crystal & space group & case & measured & theory & remark & result \\
\hline
orthorhombic LaIr$_{2}$SnSb & Cmme, #67 & substitutional Ga on the Sn site, 1-in-6 replacement & - & r2SCAN & - & lattice constant a 6.241 Å; lattice constant b 6.234 Å; lattice constant c 11.03 Å; mean distance from the doped site to its 4 nearest neighbours 2.589 Å; change in volume per atom -1.096 % \\
C49 titanium disilicide(1 1 0) & - & film thickness 10.2 Å & TiSi2 (Fddd): work function 4.53 eV (photoemission in ultrahigh vacuum) & HSE12s & - & work function 3.29 eV \\
tetragonal Ta$_{4}$CrFe$_{3}$ & P4/mmm, #123 & neutral C in an interstitial position, 32-atom supercell, referenced to the pure elements & - & MS1 & doubtful: it includes the strain energy of another functional's geometry & formation energy -0.09 eV \\
monoclinic Y$_{6}$Ge$_{3}$Se$_{2}$Te & C2/m, #12 & neutral Ge vacancy (site 1 of 2), 36-atom host supercell & - & r2SCAN & - & mean outward shift of the defect site's first shell of neighbours 0.057 Å; largest shift of a host atom 0.113 Å \\
CaZn2Al2 & Cmme & Si substituting for Al (5-fold site), 1 in 12 & - & HSE06 & - & density of states within about 0.4 eV of the Fermi level 0.280 states/eV per atom \\
tetragonal CaCo$_{2}$BP & I4mm, #107 & substitutional Fe on the Co site, 1-in-10 replacement & - & optPBE-vdW & doubtful: it includes the strain energy of another functional's geometry & substitution energy 0.08 eV \\
TiPt7 & I4/mmm & (100) surface, 5.8 Å film & - & PBEsol & - & work function 5.43 eV \\
orthorhombic Ba$_{2}$CuO$_{3}$ & Immm, #71 & substitutional Zn on the Cu site, 1-in-5 replacement & - & r2SCAN & - & substitution energy -0.82 eV \\